Calculated properties

compound; space group; case; experiment; functional; remark; result
MnP-type nickel monosilicide; -; -; a = 5.18, b = 3.34, c = 5.62 Å (diffraction, on the paper's own axes), density = 5.97 g/cm³ (orthorhombic, calculated from X-ray lattice constants); GGA-PBE; -; "lattice constant a 5.200 Å; lattice constant b 3.334 Å; lattice constant c 5.639 Å; density 5.895 g/cm³; mean distance to the nearest neighbour 2.289 Å; shortest distance from Ni to another atom 2.289 Å"
ZnCdGaIn3O8; R3m; -; -; r2SCAN meta-GGA; -; calculated band gap 1.8 eV
double perovskite MgLa2TiO6; -; -; volume = 12.10 Å³/atom (diffraction); CHGNet 0.3.0 (machine-learned potential); -; volume 13 Å³ per atom
CaH2O2; P-3m1; -; -; r2SCAN+rVV10; -; mean electron mass 0.48 electron masses
titanium tantalum oxide (TiTaO4); P-4m2; 4.5 GPa; -; GGA-PBEsol; -; volume 10 Å³ per atom
sillimanite (Al2SiO5); Pnma; under biaxial strain of -1.5% in the (100) plane; unstrained Al2SiO5 (Pnma): volume = 10.38 Å³/atom (298 K, diffraction); SevenNet-0 (machine-learned potential); -; volume 11 Å³ per atom
nickel disilicide; I4/mcm; under biaxial strain of +2.4% in the (001) plane; unstrained NiSi2 (Fm-3m): volume = 13.17 Å³/atom (diffraction); MACE-MPA-0 (machine-learned potential); -; volume 13 Å³ per atom
S; P3221; -0.75% biaxial strain in the (0001) plane; -; r2SCAN+D3(BJ); -; mean electron mass 0.61 electron masses
tetradymite-type Sb2SeTe2; R-3m; under biaxial strain of +1.5% in the (0001) plane; unstrained Sb2SeTe2 (rhombohedral tetradymite-type, R-3m): highest zone-centre phonon = 168 cm⁻¹ (300 K, polarised micro-Raman); DFT-LDA; without LO-TO splitting; top optical phonon 179 cm⁻¹
MnTiO2Br2; Pmm2; under biaxial strain of +2% in the (001) plane; -; rev-vdW-DF2; -; net moment 0.8 μB per atom
SnCSi2Te8; P3m1; -; -; SevenNet-l3i5 (machine-learned potential); without LO-TO splitting; top optical phonon 579 cm⁻¹
lanthanum bismuth aluminum oxide (LaBiAl2O6); R32; 7.5 GPa; -; CHGNet 0.3.0 (machine-learned potential); -; volume 11 Å³ per atom
Y2ZnP2Br2; R3m; -; -; HSE06@PBE; -; calculated smallest direct gap 0.945 eV
cadmium zinc telluride (Cd3ZnTe4); P3m1; -; -; Stillinger-Weber (force field); -; lowest optical phonon at the zone centre (negative if imaginary) 34.41 cm⁻¹
AgIn; C2/m; -; -; WC; -; "density of states within about 0.2 eV of the Fermi level 0.316 states/eV per atom; mean Fermi velocity 12.12 10⁵ m/s"
tantalum manganese boride (TaMnB4); Pmmm; -; -; PET-OMat-S (machine-learned potential); -; bulk modulus 262 GPa
rutile titania; P42/mnm; under biaxial strain of -3% in the (110) plane; unstrained TiO2 (P42/mnm): volume = 10.40 Å³/atom (diffraction); GFN1-xTB (tight binding); -; volume 9 Å³ per atom
YInN2; P4/mmm; -; -; MACE-MPA-0 (machine-learned potential); without LO-TO splitting; top optical phonon 431 cm⁻¹
barium zirconium titanium oxide (Ba3ZrTi2O9); Pmm2; uniaxial [001] strain of -1%; -; r2SCAN meta-GGA; -; volume 14 Å³ per atom
Si2GeO6; C2; under biaxial strain of +2.4% in the (001) plane; -; vdW-DF-C09; -; mean electron mass 0.63 electron masses
AlBN2; Pmm2; at 3 GPa; -; r2SCAN+D3(BJ); -; volume 11 Å³ per atom
LiHS; Pmc21; -2% uniaxial strain along [010]; -; GGA-PBEsol; -; "energy relative to the unstrained cell 1.001 meV/atom; uniaxial stress, positive in tension -0.924 GPa"
antimony sulfobromide; Pnma; -; band gap = 2.2 eV (single crystal, photoconductivity spectrum); PBE0@PBE; -; calculated smallest direct gap 3.214 eV
magnesium cadmium aluminum oxide (MgCdAl4O8); F-43m; -; -; rSCAN; -; mean electron mass 0.35 electron masses
cubic perovskite lead metastannate; Pm-3m; -; -; r2SCAN meta-GGA; -; energy of formation -1.6 eV per atom
GaTe; -; sheet, -0.75% biaxial strain in its plane; -; r2SCAN meta-GGA; -; lowest optical phonon at the zone centre (negative if imaginary) 46.70 cm⁻¹
Mg2CoSi2O7; P-421m; -; -; r2SCAN meta-GGA; -; largest spin moment on one atom 2.670 μB
tantalum indium sulfide (TaInS2); P63/mmc; -; -; r2SCAN meta-GGA; -; lowest optical phonon at the zone centre (negative if imaginary) 16.44 cm⁻¹
In4AlN2As3; R3m; -; -; PET-OMAD-S (machine-learned potential); -; energy of formation 0.1 eV per atom
Mn3SnN; R-3m; +0.8% biaxial strain in the (0001) plane; -; MACE-MPA-0 (machine-learned potential); doubtful; "energy relative to the unstrained cell 0.891 meV/atom; mean in-plane stress, positive in tension 1.436 GPa"
YScBN3; Pm; -; -; GGA-PBE; -; hole mass (harmonic mean over directions) 1.118 m_e
zinc-blende SiGe; F-43m; -1% uniaxial strain along [111]; Si0.5Ge0.5 (diamond-type random alloy, Fd-3m): highest zone-centre phonon = 490 cm⁻¹ (film, 300 K, Raman scattering); Tersoff (force field); without LO-TO splitting; top optical phonon 454 cm⁻¹